| formula | space group | functional | remark | volume [Å³ per atom] | expt. |
|---|---|---|---|---|---|
| AuCu3-type UPb3 | Pm-3m | optPBE-vdW | not the ground state | 29.0 | volume 27.36 Å³/atom (diffraction) |
| molybdenum dioxide | Fm-3m | MACE-MPA-0 (machine-learned potential) | - | 10.7 | MoO2 (P21/c): volume 10.96 Å³/atom (diffraction) |
| Ga2ScIn3N6 | P1 | HSE06 | - | 13.8 | - |
| Zr3ON | R3c | PBEsol | - | 14.1 | - |
| NaReF6 | Fm-3m | r2SCAN | - | 17.9 | - |
| rutile CrO2 | P42/mnm | PBEsol | - | 9.3 | volume 9.50 Å³/atom (diffraction) |
| PoBiBr | P3m1 | r²SCAN+D3(BJ) | - | 35.9 | - |
| Hf3Ni2Si4 | C2/m | HSE06 | - | 14.9 | - |
| YU3Bi4 | Pm-3m | r2SCAN | - | 33.8 | - |
| BaRhAg2In4 | R-3m | r2SCAN | - | 24.4 | - |
| MgZn3C4N8 | R-3m | r2SCAN | - | 10.7 | - |
| Ni5Ge | Cmme | r2SCAN | - | 10.9 | - |
| InGaAl8As8Sb2 | C2 | r2SCAN | - | 24.6 | - |
| BaBrI | P-62m | HSE06 | - | 37.7 | - |
| Ti3Pt5Ag4 | Cm | PET-OMat-S (machine-learned potential) | - | 16.5 | - |
| BeZnTe2 | Pmc2_1 | r2SCAN | - | 25.3 | - |
| PdSnSe3 | P21/m | r²SCAN+D3(BJ)-ATM | - | 23.2 | - |
| ScInCrF6 | C2 | HSE06 | - | 18.5 | - |
| CrAu8Ag2 | P-1 | SevenNet-0 (machine-learned potential) | not the ground state | 17.9 | - |
| La6NiSn2 | Fm-3m | r²SCAN+rVV10 | - | 30.4 | - |
| IrRuNi6Ge2Si6 | R3 | PBEsol | - | 11.9 | - |
| HfPt6Al | P4/mmm | TM | - | 15.2 | - |
| Pt5Ge2 | C2/c | PBEsol | - | 15.9 | - |
| NiAlCu3 | Cm | r2SCAN | - | 11.8 | - |
| V2Ru | Cmcm | r2SCAN | - | 13.2 | - |
| Ti6Ga2C | Fm-3m | mBEEF | doubtful | 15.1 | - |
| strontium arsenide | P-3m1 | r2SCAN | doubtful: it relaxed to a cell whose proportions differ from the given one's by over 8% | 33.4 | - |
| Sc2Ru4GaAl | P4/mmm | PBEsol | - | 14.6 | - |
| TaTe4Cl | C2/c | rev-vdW-DF2 | - | 29.2 | - |
| LaCe2Sn3Bi6 | C2/m | PET-OMat-S (machine-learned potential) | - | 29.5 | - |
| Sc2Pd2Ag | P4/mbm | r2SCAN | - | 18.4 | - |
| HfTiZr2Ni2Si6 | Cm | PBEsol | - | 15.3 | - |